First-principles data

Formula	Symmetry	System	Method	Remark	Result	experiment
magnesium molybdate	I41/a	-	GW (G0W0 from HSE06)	-	computed smallest direct gap 4.494 eV	MgMoO4 (C2/m): band gap = 4.97 eV (single crystal, optical absorption edge)
MnPd8	I4/mmm	-	MACE-MPA-0 (machine-learned potential)	-	shear modulus (Hill average) 49.99 GPa; Young's modulus (Hill average) 134.1 GPa; elastic constant C11 225.6 GPa; elastic constant C12 73.43 GPa; elastic constant C13 125.0 GPa; elastic constant C33 173.2 GPa	-
bismuth tungstate	Aea2	-	evGW0@r2SCAN	-	computed smallest direct gap 3.707 eV	-
MgGeP2O8	C2/m	-	SevenNet-0+D3(BJ) (machine-learned potential)	-	volume 10.5 Å³/atom	-
Ca2MgNAs	P4/mmm	-	SevenNet-0 (machine-learned potential)	without LO-TO splitting	top optical phonon 442 cm-1	-
NiAs-type chromium(II) sulfide	-	fixed NbS cell	HSEsol	doubtful; without LO-TO splitting	top optical phonon 292 cm-1	-
Ca2PBr	R-3m	-	PBEsol	-	volume 26.2 Å³/atom	-
SiGe	R3	at 5 GPa	HSE06	-	computed band gap 0.00 eV	Si0.5Ge0.5 (alloy, amorphous): optical gap = 1.43 eV (film, hydrogenated a-Si,Ge:H, about 50 at.% Ge, magnetron sputtered, Tauc plot)
LiRhF4	Cmmm	-1.2% uniaxial strain along [010]	HSE06	-	volume 11.4 Å³/atom	-
LiLu2RuO6	P21/c	under uniaxial strain of -2.4% in the [010] direction	r2SCAN	-	largest spin moment on one atom 1.763 μB; energy relative to the unstrained cell 3.535 meV/atom; uniaxial stress, positive in tension -4.312 GPa	-
BiSbTe3	P2/m	at a pressure of 1.5 GPa	optB88-vdW	without LO-TO splitting	top optical phonon 151 cm-1	BiSbTe3 (alloy, R-3m) at ambient pressure: highest zone-centre phonon = 155.5 cm⁻¹ (Raman)
BaMg2AsBi	P3m1	-	r2SCAN	-	density 5.121 g/cm³; mean distance to the nearest neighbour 2.897 Å; lattice constant a 4.680 Å; lattice constant c 8.032 Å; mean distance from the Ba site to its 12 nearest neighbours 3.771 Å	-
Cs2LiMoF6	Fm-3m	-	PBEsol	-	lowest optical phonon at the zone centre (negative if imaginary) 44.09 cm⁻¹	-
RbCdP	P-6m2	-	PBEsol	-	lowest optical phonon at the zone centre (negative if imaginary) 68.82 cm⁻¹	-
V2CGe MAX phase	-	-	r2SCAN+SOC	-	volume 11.7 Å³/atom	-
IrPt4	I4/m	-	r2SCAN+SOC	-	computed band gap 0.00 eV	-
MgB2GeN4	I-42m	-	PBEsol+D3(BJ)-ATM	-	static permittivity 11.0	-
ZnCuGaAl	Cmme	-	PET-OMat-S (machine-learned potential)	doubtful: it relaxed to a cell whose proportions differ from the given one's by over 8%	lowest optical phonon at the zone centre (negative if imaginary) 29.47 cm⁻¹	-
Hf2NiAg	Fm-3m	-	HSE06	-	density of states within about 0.2 eV of the Fermi level 0.918 states/eV per atom; mean Fermi velocity 4.043 10⁵ m/s	-
zircon-type lutetium orthovanadate	I41/amd	-	HSE06	-	lowest optical phonon at the zone centre (negative if imaginary) 105.5 cm⁻¹	-
Ba2As	Fm-3m	-	HSE06	-	volume 39.9 Å³/atom	Ba2As (I4/mmm): volume = 38.07 Å³/atom (diffraction)
hexagonal Ni3Sn	-	+1.6% isotropic strain within the (0001) plane	LDA	without LO-TO splitting	top optical phonon 286 cm-1	-
CoMnO3	R3	-	MACE-MPA-0 (machine-learned potential)	without LO-TO splitting	top optical phonon 547 cm-1	-
Al3BNP3	Cm	at a pressure of 6 GPa	optB88-vdW	-	volume 15.1 Å³/atom	-